Computed values

tetragonal PbCaRu2O6 (I-42m) by PBE → V/N 12.2 Å³ per atom
orthorhombic K2SiO3 (potassium metasilicate) (Cmc21) by PBE → me* 0.47 m_e
trigonal Nb3CN2 (P-3m1) by PBEsol → electronic density of states near the Fermi level (within about 0.2 eV) 0.434 states/eV per atom
trigonal HgSiN2 (P3m1), 5 GPa by r2SCAN → V/N 11.9 Å³ per atom
hexagonal Ta3Al3C5 (P63/mmc), constrained to the Zr3Al3C5 lattice by PBE → electronic density of states near the Fermi level (within about 0.4 eV) 0.298 states/eV per atom
orthorhombic Ca2AlSb (Amm2) by PET-OMAD-S (machine-learned potential) (remark: without LO-TO splitting) → maximum zone-center phonon frequency (no LO-TO splitting) 254 cm-1
chalcopyrite MgSiN2 (I-42d), +2% uniaxial strain along [110] by PET-OMAD-S+D3(BJ) (machine-learned potential) (remark: without LO-TO splitting) → maximum zone-center phonon frequency (no LO-TO splitting) 871 cm-1 [experiment: unstrained MgSiN2 (wurtzite-derived orthorhombic, Pna21): highest zone-centre phonon = 1026 cm⁻¹ (powder, Raman)]
LaYO3 (P3m1) by RPBE → E_form -3.26 eV per atom
tetragonal LiSnS3 (P4mm) by MACE-MPA-0 (machine-learned potential) → E_form -0.32 eV per atom
monoclinic Ti3VNi2Al6 (P2/m) by PBEsol → electronic density of states near the Fermi level (within about 0.4 eV) 0.667 states/eV per atom
HfGeSi4N8 (I-4), -3% biaxial strain in the (001) plane by PET-MAD-S 1.6 (machine-learned potential) → energy difference ΔE with respect to the unstrained lattice 16.35 meV per atom, avg. in-plane stress (+ = tension) -8.136 GPa
SnSiO4 (F-43m) by revPBE → V/N 23.2 Å³ per atom
orthorhombic Li3Ag2F5 (Immm), ε_biax = +1.6% in the (001) plane, all other strains zero by PBEsol → me* 0.88 m_e
cubic Fe13Ge3 (Pm-3m) by WC → net spin moment 1.60 μB per atom
R-niobia, uniaxial strain ∥ [100]: -1% by PW91 → mh* (harmonic average over directions) 2.054 m_e, energy difference ΔE with respect to the unstrained lattice 0.830 meV per atom, σ (uniaxial, tension positive) -1.704 GPa
trigonal Mg3MnZn2O6 (P3m1) by PBEsol (remark: not the ground state) → electronic density of states near the Fermi level (within about 0.4 eV) 0.044 states/eV per atom, degree of spin polarisation around EF 61.50 %, highest spin moment of any atom 3.814 μB
trigonal ScGaAl2N4 (P3m1) by PBE (remark: without LO-TO splitting) → maximum zone-center phonon frequency (no LO-TO splitting) 756 cm-1
cubic antiperovskite Sr3NBi by r2SCAN → V/N 28.6 Å³ per atom
Zr2P2ClBr, two-dimensional crystal, isotropic in-plane strain of -2% by PET-OMat-S (machine-learned potential) → energy difference ΔE with respect to the unstrained lattice 3.571 meV per atom, average in-plane stress σ2D (+ tensile, − compressive) -1.264 N/m
zinc blende ZnS, strained +0.75% in shear between [001] and [110] by PBEsol → average nearest-neighbor distance ⟨dNN⟩ 2.318 Å, shortest S–X distance (X in the first shell) 2.318 Å, longest S–X distance (X = first-shell neighbor) 2.323 Å
trigonal ordered GaTe0.5Se0.5 (P3m1), uniaxial strain ∥ [11-20]: +0.8% by PBE+D3(BJ) → V/N 27.3 Å³ per atom
TiV2N3 (I4/mmm) by WC → theoretical energy gap 0.00 eV
orthorhombic AsCl3 (arsenous chloride) (P212121), uniaxial strain ∥ [001]: -1% by r²SCAN+D3(BJ) → longest Cl–X distance (X = first-shell neighbor) 2.198 Å, avg. transverse strain εT 0.261 %
trigonal Cd2BeSeTe2 (P3m1) by PBE → E_form -0.45 eV per atom
double perovskite cesium sodium indium chloride, ε_biax = +1.6% in the (001) plane, all other strains zero by PBE → me* 0.44 m_e
orthorhombic RuCu3 (Cmmm) by PBE (remark: doubtful) → electronic density of states near the Fermi level (within about 0.2 eV) 0.392 states/eV per atom
hexagonal Ta5N6 (P63/mcm) by SevenNet-0 (machine-learned potential) → V/N 11.2 Å³ per atom [experiment: volume = 10.92 Å³/atom (diffraction)]
NaCl-type lanthanum monoselenide, 3 GPa by rev-vdW-DF2 → electronic density of states near the Fermi level (within about 0.2 eV) 0.510 states/eV per atom, mean carrier speed at the Fermi energy 8.300 10⁵ m/s
hexagonal Pd6GeSi2 (P-6) by PET-MAD-S 1.6 (machine-learned potential) → lowest optical phonon frequency at Γ (imaginary shown as negative) 58.34 cm-1
anhydrite (calcium sulphate) (Cmcm), (010) plane strained biaxially by -1.5% by LDA → V/N 11.9 Å³ per atom [experiment: unstrained CaSO4 (Cmcm): volume = 12.63 Å³/atom (diffraction)]
orthorhombic Lu5Cr2In4 (Pbam) by PBE → highest spin moment of any atom 3.130 μB
Be2Y2MnO7 (P-421m) by PBE+U → E_form -3.07 eV per atom